BaCuTeF(100) surface (space group P4/nmm, No. 129), 4.3 Å thin film by DFT-LDA -> electron affinity χ 2.9 eV
LaAs₃O₉ (space group C222₁, No. 20), neutral O monovacancy (V(O)) (site 1 of 5), 26-atom simulation cell, with respect to the elemental phases by DFT (PBEsol) -> formation energy 2.2 eV
LaNiBN(001) surface (space group P4/nmm, No. 129), 14.7 Å thin film by vdW-DF2 -> electronic DOS in a window of about ±0.2 eV centered on the Fermi energy 0.518 states/eV per atom
NbO₂ (space group I4₁/a, No. 88), neutral Nb monovacancy (V(Nb)), 24 atoms per supercell by rSCAN -> theoretical largest E_g near the Fermi energy 1.753 eV, theoretical E_LUMO − E_HOMO 0.000 eV [expt.: NbO2 (distorted rutile (low-temperature tetragonal), I41/a): band gap 0.57 eV (film, 20 nm, FTIR reflectance and transmittance)]
beta-Si₃N₄(0001) surface (space group P6₃/m, No. 176), 4.4 Å thin film by DFT (PBE) -> average nearest-neighbor distance 1.681 Å, slab thickness between the outermost nuclei 3.625 Å, minimum interatomic distance 1.623 Å
AlB₂P₃(11-20) surface (space group P3m1, No. 156), 3.4 Å thin film by PET-OMAD-S+D3(BJ) (machine-learned potential) -> E_surf 1.2 J m⁻²
TaWGe₂Si₂ (space group Amm2, No. 38) by r2SCAN meta-GGA (remark: doubtful: it includes the strain energy of another functional's geometry) -> formation enthalpy -0.1 eV per atom
tetragonal ZrAl₃ by r2SCAN meta-GGA -> mean atomic volume 17 Å3/atom [expt.: volume 17.34 Å³/atom (diffraction)]
beta-GaSe (space group P6₃/mmc, No. 194), 2D slab, 2-layer by LDA (VWN) -> theoretical band gap 1.3 eV [expt.: GaSe (P63/mmc): band gap 2.3 eV (film, 3 layers, 77 K, scanning tunnelling spectroscopy)]
InGaAsN (space group Pmc2₁, No. 26) by revPBE (remark: doubtful: it includes the strain energy of another functional's geometry) -> formation enthalpy -0.1 eV per atom
TaMo2 (space group Fmmm), (110) surface, 6.6 Å film by DFT-LDA -> electronic DOS in a window of about ±0.2 eV centered on the Fermi energy 1.121 states/eV per atom
CuPt-ordered GaAlAs2 (space group R3m), (11-20) surface, 4.0 Å film by DFT-LDA -> valence band maximum below the vacuum level 5.6 eV